{"formula": "NbSi2", "sg": "Cmcm", "xc": "r2SCAN", "volume [Å³ per atom]": 15.0, "experimental value": "NbSi2 (P6222): volume = 14.60 Å³/atom (diffraction)"}
{"formula": "Sn2SSe2Te", "sg": "P3m1", "xc": "rVV10", "volume [Å³ per atom]": 27.6}
{"formula": "GaIrTiBa", "sg": "#216", "xc": "SevenNet-l3i5 (machine-learned potential)", "remark": "doubtful: the cell is unstable against strain in DFT", "bulk modulus [GPa]": 104}
{"formula": "BiLaNa2TeS3", "sg": "#6", "case": "+1% uniaxial strain along [001], other dimensions held", "xc": "HSE06", "calculated band gap [eV]": 2.46}
{"formula": "ZnMg5O6", "sg": "#164", "case": "+2.25% biaxial strain in the (0001) plane", "xc": "PET-OMat-S (machine-learned potential)", "volume [Å³ per atom]": 10.1}
{"formula": "Al3Ca", "sg": "#225", "xc": "LDA", "remark": "without LO-TO splitting", "highest zone-center phonon frequency [cm⁻¹]": 277}
{"formula": "AuNi4Yb", "sg": "#216", "xc": "MACE-MPA-0 (machine-learned potential)", "volume [Å³ per atom]": 13.8}
{"formula": "NbW2", "sg": "#63", "xc": "MACE-MPA-0 (machine-learned potential)", "remark": "without LO-TO splitting", "highest zone-center phonon frequency [cm⁻¹]": 249}
{"formula": "Ga2In3P2Sb3", "sg": "#160", "xc": "LAK", "remark": "doubtful: it includes the strain energy of another functional's geometry", "formation energy [eV per atom]": -0.21}
{"formula": "BiCa2Sb2", "sg": "#71", "xc": "PBEsol", "bulk modulus [GPa]": 46}
{"formula": "TiSiN2O", "sg": "#9", "xc": "HSE06", "calculated band gap [eV]": 3.77}
{"formula": "Ga5InPAs5", "sg": "#25", "xc": "PBEsol", "volume [Å³ per atom]": 23.1}
{"formula": "AlIn2BP4", "sg": "#38", "xc": "r2SCAN", "lowest optical phonon at the zone centre (negative if imaginary) [cm⁻¹]": 59.70, "mean lattice thermal conductivity at 300 K [W/(m K)]": 12.96, "mean lattice thermal conductivity at 300 K with a single isotope of each element [W/(m K)]": 13.00}
{"formula": "Cs2PdH2", "sg": "I4/mmm", "xc": "HSE06", "calculated band gap [eV]": 2.01}
{"formula": "Ni2TiSi2", "sg": "#139", "xc": "MACE-MPA-0 (machine-learned potential)", "remark": "without LO-TO splitting", "highest zone-center phonon frequency [cm⁻¹]": 480}
{"formula": "AuMoNb2", "sg": "#123", "xc": "HSE06", "volume [Å³ per atom]": 17.1}
{"formula": "ZnBaBO3F", "sg": "#174", "case": "+2% biaxial strain in the (11-20) plane", "xc": "r2SCAN", "static dielectric constant": 11.2}
{"formula": "Hg2Mg4TeS5", "sg": "#1", "xc": "HSE06", "highest zone-centre vibration of the computed cell [cm⁻¹]": 357.6, "energy of mixing from Mg2HgTe3 and Mg2HgS3 in the Cc structure [meV/atom]": 27.97}
{"formula": "AgLi3Pd2Y6", "sg": "#107", "xc": "r2SCAN", "volume [Å³ per atom]": 23.8}
{"formula": "AgNa2F3", "sg": "#71", "xc": "r2SCAN+SOC", "hole mass (harmonic mean over directions) [m_e]": 2.047}
{"formula": "Cd2Ga2O5", "sg": "R3m", "xc": "MACE-MPA-0+D3(BJ) (machine-learned potential)", "lowest optical phonon at the zone centre (negative if imaginary) [cm⁻¹]": 34.60}
{"formula": "antiperovskite InEr3C", "xc": "PBEsol", "remark": "not the ground state", "spin polarisation near the Fermi level [%]": -80.35, "largest spin moment on one atom [μB]": 2.637}
{"formula": "Ga5As4Sb", "sg": "#119", "xc": "r2SCAN", "remark": "doubtful", "lowest optical phonon at the zone centre (negative if imaginary) [cm⁻¹]": 53.80}
{"formula": "alpha-platinic oxide", "sg": "#164", "xc": "rev-vdW-DF2", "remark": "without LO-TO splitting", "highest zone-center phonon frequency [cm⁻¹]": 554, "experimental value": "highest zone-centre phonon = 560 cm⁻¹ (α, Eg, highest of Raman-active modes only, Raman scattering)"}